1. ordered Ba0.5Sr0.5ZrO3 (Cmcm, orthorhombic): DFT-r2SCAN formation energy -3.58 eV per atom
2. Ta3Ba2KO10 (Amm2, orthorhombic): r²SCAN+rVV10 formation energy -3.21 eV per atom
3. Tl4InS3 (I4/m): r²SCAN+rVV10 formation energy -0.43 eV per atom
4. ZrAg7F15 (Cm, monoclinic): DFT-r2SCAN formation energy -1.88 eV per atom
5. Tl4SiS4 (P-421c, tetragonal): DFT-PBE formation energy -0.53 eV per atom
6. ZrRb2I6 (P-3m1, trigonal): r²SCAN+rVV10 formation energy -1.38 eV per atom
7. PbRbBrCl2 (P4/mbm, tetragonal): r²SCAN+rVV10 formation energy -1.66 eV per atom
8. Th3Bi2La2O12 (I4/mmm, tetragonal), without spin polarization: r²SCAN+rVV10 formation energy -3.34 eV per atom
9. ThCoI6 (P-31c, trigonal): r²SCAN+U formation energy -0.98 eV per atom
10. Zr2CP (P63/mmc): DFT-r2SCAN formation energy -1.24 eV per atom
11. LaF3 (R-3c, rhombohedral): DFT-r2SCAN formation energy -4.36 eV per atom [measured: LaF3 (P-3c1): formation enthalpy -1700 kJ/mol, or -4.404 eV/atom (298.15 K, fluorine bomb calorimetry)]
12. LaCaNaSb2 (P21/m, monoclinic): DFT-r2SCAN formation energy -1.12 eV per atom
13. Cu2Eu3P2N (R-3m, rhombohedral): DFT-r2SCAN formation energy -1.01 eV per atom
14. Mn4NCl5 (C222, orthorhombic): r²SCAN+U+rVV10 formation energy -1.23 eV per atom
15. Li2CaSiS4 (I-42m): r²SCAN+rVV10 formation energy -1.53 eV per atom
16. Zn2P2S6 (C2/m): r²SCAN+D4 formation energy -0.53 eV per atom
17. SnFr3Br5 (P4/mmm, tetragonal): r²SCAN+rVV10 formation energy -1.59 eV per atom
18. TiP2O6 (P-31c, trigonal): r²SCAN+rVV10 formation energy -2.61 eV per atom
19. HfK2F6 (P-3m1, trigonal): DFT-r2SCAN formation energy -3.69 eV per atom
20. FeRh2Zn (P4/mmm): DFT-r2SCAN formation energy -0.40 eV per atom
21. Os2Ru4Nd3P6 (I4/mmm, tetragonal): DFT-r2SCAN formation energy -1.02 eV per atom
22. CrRb2O3 (C2/c, monoclinic): DFT-HSE06 formation energy -1.81 eV per atom
23. VMnBr6 (R-3, rhombohedral): r²SCAN+U+rVV10 formation energy -0.89 eV per atom
24. LuLa2Cl9 (P63, hexagonal): DFT-HSE06 formation energy -2.50 eV per atom